Compound & Space group & Case & Theory & Result & experimental value \\
\hline
GaAl3O6 & Cm & P substituting for O (site 1 of 6), 1 in 18 & GGA-PBEsol & unit cell dimension a 11.97 Å; cell length b 2.980 Å; unit cell dimension c 5.861 Å; average distance from the dopant site to its 3 nearest neighbors 2.314 Å; relative change in volume per atom 4.090 % & - \\
gahnite (ZnAl$_2$O$_4$) & - & $\mathrm{Si_{Al}}$, dopant: Si, 25% & GGA-PBEsol & unit cell dimension a 8.167 Å; average distance from the dopant site to its 6 nearest neighbors 1.821 Å; relative change in volume per atom 1.861 % & - \\
KNbH$_3$ & R$\bar{3}$m & $\mathrm{Ti_{Nb}}$, at a (111) biaxial strain of -1% (ordered structure's axes), site fraction 1/7 & GGA-PBE & unit cell dimension a 5.578 Å; unit cell dimension c 6.927 Å; average distance from the dopant site to its 6 nearest neighbors 1.978 Å; relative change in volume per atom -0.099 % & - \\
rock-salt ZrN & - & - & GGA-PBEsol & unit cell dimension a 4.552 Å; density 7.410 g/cm³; mean nearest-neighbour (NN) spacing 2.276 Å; average bond length from Zr to its 6 closest atoms 2.276 Å & a = 4.575 Å, density = 7.35 g/cm³ (cubic, theoretical density) \\
Ti$_2$VS$_4$Se$_2$ & P3m1 & $\mathrm{Cl_{Se}}$ (site 2 of 2), 1-in-8 replacement & PBE+D3(BJ) & unit cell dimension a 3.351 Å; unit cell dimension c 17.01 Å; average distance from the dopant site to its 3 nearest neighbors 2.485 Å; relative change in volume per atom 0.558 % & - \\
B2 NiMn & - & $\mathrm{Pt_{Ni}}$, dopant: Pt, 25% & GGA-PBEsol & unit cell dimension a 2.933 Å; average distance from the dopant site to its 8 nearest neighbors 2.540 Å; relative change in volume per atom 6.692 % & - \\
Nb$_2$O$_5$ & - & sheet & GGA-PBEsol & unit cell dimension a 3.802 Å; cell length b 6.636 Å; vertical height h between the lowest and highest atoms 7.582 Å & - \\
MgCdSSe & R3m & Br substituting for Se, 25% Br & GGA-PBEsol & unit cell dimension a 4.220 Å; unit cell dimension c 20.41 Å; average distance from the dopant site to its 4 nearest neighbors 2.816 Å; relative change in volume per atom 3.847 % & - \\
ScAgGe & P$\bar{6}$2m & - & GGA-PBEsol & unit cell dimension a 6.813 Å; unit cell dimension c 3.997 Å & a = 6.865 Å (Guinier powder X-ray diffraction) \\
Pb4Sn3S2Se5 & C2 & - & GGA-PBEsol & unit cell dimension a 7.317 Å; cell length b 29.61 Å; unit cell dimension c 4.221 Å & - \\
Ge$_2$Si$_3$ & Imm2 & $\mathrm{Sb_{Ge}}$ (site 2 of 4), 1-in-12 replacement & r2SCAN meta-GGA & unit cell dimension a 3.922 Å; cell length b 3.927 Å; unit cell dimension c 27.73 Å; average distance from the dopant site to its 4 nearest neighbors 2.596 Å; relative change in volume per atom 1.354 % & - \\
W2SSeTe2 & P3m1 & - & r²SCAN+rVV10 & unit cell dimension a 3.385 Å; unit cell dimension c 13.47 Å & - \\
W$_2$ReO$_9$ & Cmmm & $\mathrm{N_{O}}$ (site 1 of 4), 1-in-18 replacement & GGA-PBEsol & unit cell dimension a 7.437 Å; cell length b 12.92 Å; unit cell dimension c 3.778 Å; average distance from the dopant site to its 2 nearest neighbors 1.924 Å; relative change in volume per atom 1.117 % & - \\
bcc Li & - & - & GGA-PBEsol & unit cell dimension a 3.445 Å; density 0.564 g/cm³; mean nearest-neighbour (NN) spacing 2.983 Å; average bond length from Li to its 8 closest atoms 2.983 Å & a = 3.509 Å (bcc, 293 K), density = 0.542 g/cm³ (300 K) \\
In2GaP3 & P3m1 & Ge substituting for P (next to 4 In), 8.33% Ge & r2SCAN meta-GGA & unit cell dimension a 4.063 Å; unit cell dimension c 10.11 Å; average distance from the dopant site to its 4 nearest neighbors 2.581 Å; relative change in volume per atom 0.835 % & - \\
Ti3CN2 & P-3m1 & Zr substituting for Ti (next to 6 N), 1 in 12 & r2SCAN meta-GGA & unit cell dimension a 3.046 Å; unit cell dimension c 7.452 Å; average distance from the dopant site to its 6 nearest neighbors 2.192 Å; relative change in volume per atom 2.497 % & - \\
Li$_2$CuW$_2$O$_8$ & P$\bar{1}$ & $\mathrm{N_{O}}$ (next to 1 Li and 1 W), dopant: N, 6.25% & GGA-PBE & unit cell dimension a 5.152 Å; cell length b 5.425 Å; unit cell dimension c 5.919 Å; average distance from the dopant site to its 2 nearest neighbors 1.947 Å; relative change in volume per atom -0.123 % & - \\
rock-salt NaBr & Fm-3m & - & GGA-PBE & unit cell dimension a 6.042 Å & a = 5.97 Å (rock-salt, 298 K) \\
W$_4$Se$_7$Te & P3m1 & $\mathrm{Sb_{Se}}$ (site 2 of 7), 1-in-21 replacement & PBE+D3(BJ) & unit cell dimension a 3.306 Å; unit cell dimension c 25.95 Å; average distance from the dopant site to its 3 nearest neighbors 2.756 Å; relative change in volume per atom 0.449 % & - \\
I-Cu$_2$WS$_4$ & - & - & PBE+D3(BJ) & unit cell dimension a 5.395 Å; unit cell dimension c 9.812 Å; density 5.108 g/cm³; mean nearest-neighbour (NN) spacing 2.260 Å; average layer-to-layer distance 4.906 Å & a = 5.444, c = 10.069 Å (powder XRD) \\
MnFeGe$_4$ & I422 & - & GGA-PBE & unit cell dimension a 5.932 Å; unit cell dimension c 4.964 Å; density 7.629 g/cm³; mean nearest-neighbour (NN) spacing 2.535 Å; shortest interatomic distance 2.482 Å & - \\
TaN & I41md & - & GGA-PBE & unit cell dimension a 2.915 Å; unit cell dimension c 10.29 Å; density 14.81 g/cm³; mean nearest-neighbour (NN) spacing 2.225 Å; average bond length from Ta to its 6 closest atoms 2.238 Å & TaN (ε, hexagonal, P-62m): density = 13800 kg/m³ \\
RuRh$_2$Co$_3$ & P3m1 & $\mathrm{Ni_{Co}}$ (next to 9 Co and 3 Ru), dopant: Ni, 8.33% & GGA-PBE & unit cell dimension a 2.648 Å; unit cell dimension c 12.48 Å; average distance from the dopant site to its 12 nearest neighbors 2.586 Å; relative change in volume per atom 0.103 % & - \\
Y$_{15}$TiN$_{16}$ & Fmm2 & - & r2SCAN meta-GGA & unit cell dimension a 9.695 Å; cell length b 13.76 Å; unit cell dimension c 13.77 Å & - \\
NbWS$_3$Te & P3m1 & $\mathrm{Sb_{Nb}}$, 1-in-4 replacement & PBE+D3(BJ) & unit cell dimension a 3.246 Å; unit cell dimension c 12.99 Å; average distance from the dopant site to its 3 nearest neighbors 2.481 Å; relative change in volume per atom 2.909 % & - \\
InGaZnO$_4$ & R3m & $\mathrm{Ge_{Ga}}$, 1-in-4 replacement & DFT-LDA & unit cell dimension a 3.297 Å; unit cell dimension c 25.50 Å; average distance from the dopant site to its 5 nearest neighbors 1.864 Å; relative change in volume per atom 1.203 % & - \\
Ti$_2$CN & R$\bar{3}$m & $\mathrm{P_{N}}$, dopant: P, 14.3% & r2SCAN meta-GGA & unit cell dimension a 3.069 Å; unit cell dimension c 15.07 Å; average distance from the dopant site to its 6 nearest neighbors 2.317 Å; relative change in volume per atom 4.171 % & - \\
Si$_3$C & P3m1 & - & GGA-PBEsol & unit cell dimension a 3.385 Å; unit cell dimension c 17.90 Å & - \\
Sr$_2$Pd$_4$As$_2$BiP & P4mm & - & r2SCAN meta-GGA & unit cell dimension a 4.406 Å; unit cell dimension c 10.76 Å; density 7.875 g/cm³; mean nearest-neighbour (NN) spacing 2.687 Å; average bond length from Bi to its 5 closest atoms 2.798 Å & - \\
TlSbPBr & R3m & - & GGA-PBEsol & unit cell dimension a 3.962 Å; unit cell dimension c 24.10 Å; density 6.647 g/cm³; mean nearest-neighbour (NN) spacing 2.868 Å; shortest interatomic distance 2.656 Å & - \\
stannite Cu$_2$CdSnS$_4$ & - & - & r2SCAN meta-GGA & unit cell dimension a 5.585 Å; unit cell dimension c 10.88 Å & a = 5.586 Å (tetragonal) \\
Ge & I41/amd & under +1% of biaxial strain in the (001) plane & GGA-PBEsol & unit cell dimension a 4.062 Å; unit cell dimension c 5.641 Å & - \\